Simulation summary

Sr$_{2}$CuGe$_{2}$O$_{7}$ (space group P$\bar{4}$2$_{1}$m)
functional: r²SCAN
computed E$_{g}$^dir: 1.17 eV
computed electronic band gap E$_{g}$ with SOC included: 1.13 eV

AlSnO$_{3}$ (space group P$\bar{3}$1m)
functional: r²SCAN
bulk modulus B$_{0}$: 117 GPa

AsS (space group Pbcn)
functional: r2SCAN+rVV10
ρ: 3.98 g/cc
energy relative to competing phases: 24 meV atom⁻¹
cohesive energy: 3.21 eV per atom
experiment: AsS (α, P21/c): density 3.5 g/cm³ (298 K)

Zn$_{2}$GeSiP$_{4}$ (space group I$\bar{4}$)
functional: HSE06 with spin-orbit coupling where it matters, averaged at 300 K, over all directions
average hole effective mass (HSE06): 0.48 m₀

PdGe$_{2}$ (space group Pnnm)
functional: r²SCAN
enthalpy of formation: -0.18 eV per atom

A15 V3Sb (space group Pm-3n)
functional: r²SCAN
bulk modulus B$_{0}$: 188 GPa

HfS3 (space group P21/m)
functional: r2SCAN+rVV10
ρ: 5.58 g/cc
energy relative to competing phases: -39 meV atom⁻¹
cohesive energy: 5.37 eV per atom
experiment: density 5.7 g/cm³

RaCaO$_{2}$ (space group Pnma)
functional: HSE06
computed electronic band gap: 4.07 eV

Rb$_{16}$MgHg$_{7}$F$_{32}$ (space group Pmmm)
functional: r2SCAN0
total magnetic moment per atom: 0.00 μB per atom

AuAl (space group Pnma)
functional: r²SCAN
total magnetic moment per atom: 0.00 μB per atom

Zr$_{5}$Ge$_{3}$ (space group P6$_{3}$/mcm)
functional: r²SCAN
elongation ratio of the Wulff shape: 1
flatness of the Wulff construction: 1.11
Wulff area fraction of the main facet family: 38 %
Wulff-averaged surface energy: 1.837 J m⁻²
ΔE$_{f}$ (5 nm particle): -0.588 eV per atom
equilibrium morphology sphericity: 0.96

Mg$_{4}$FeO$_{5}$ (space group C2/m)
functional: r2SCAN+U+rVV10
ρ: 4.11 g/cc
energy relative to competing phases: 8 meV atom⁻¹

Fe5Ge (space group P-3m1)
functional: r²SCAN
bulk modulus B$_{0}$: 165 GPa

CrTi$_{7}$O$_{8}$(SO$_{4}$)$_{8}$ (space group P1)
functional: r²SCAN
enthalpy of formation: -2.15 eV per atom

FeV$_{2}$Se$_{5}$ (space group Cmcm)
functional: rev-vdW-DF2
remark: the magnetic order is undecided
maximum on-site magnetic moment: 1.45 μ_B
saturation magnetic polarisation J$_{s}$: 0.05 T
magnitude of the spin polarization at the Fermi level: 49 %
energy advantage of parallel spin alignment over the best alternative arrangement: -1 meV per magnetic atom

Rb$_{2}$Ba$_{6}$Sb$_{5}$HO (space group I4/mcm)
functional: r²SCAN
ρ: 4.82 g/cc
energy relative to competing phases: 14 meV atom⁻¹
cohesive energy: 3.40 eV per atom

LaFe$_{10}$Ga$_{3}$C (space group Fmm2)
functional: r²SCAN
ρ: 7.39 g/cc
energy relative to competing phases: 73 meV atom⁻¹
cohesive energy: 4.57 eV per atom
Fermi-level density of states: 0.52 per eV per atom

tetradymite-type Sb$_{2}$Te$_{2}$Se (space group R$\bar{3}$m)
functional: r2SCAN+rVV10
volume per atom: 31.1 Å3/atom
experiment: volume 30.32 Å³/atom (302 K, diffraction)

CaNb$_{2}$O$_{6}$ (space group P2$_{1}$/c)
functional: HSE06 with spin-orbit coupling where it matters, at 300 K
HSE06 electron DOS mass: 4.45 m₀

CaCu$_{6}$O$_{8}$ (space group Fm$\bar{3}$m), neutral oxygen monovacancy ($\mathrm{V_{O}}$), O-rich
functional: r²SCAN
defect formation enthalpy ΔH$_{f}$: 2.10 eV

AgInAl$_{4}$Se$_{8}$ (space group C2)
functional: r²SCAN
bulk modulus B$_{0}$: 38 GPa

ZrTaNi$_{6}$ (space group Pmma), elements: metals
functional: r²SCAN
minimum anti-site pair energy: -0.01 eV

CaO$_{3}$ (space group Aea2)
functional: HSE06
enthalpy of formation: -1.40 eV per atom

Ti$_{5}$As$_{3}$ (space group Pnma)
functional: r²SCAN
ρ: 6.03 g/cc
energy relative to competing phases: 24 meV atom⁻¹
cohesive energy: 4.98 eV per atom
Fermi-level density of states: 0.72 per eV per atom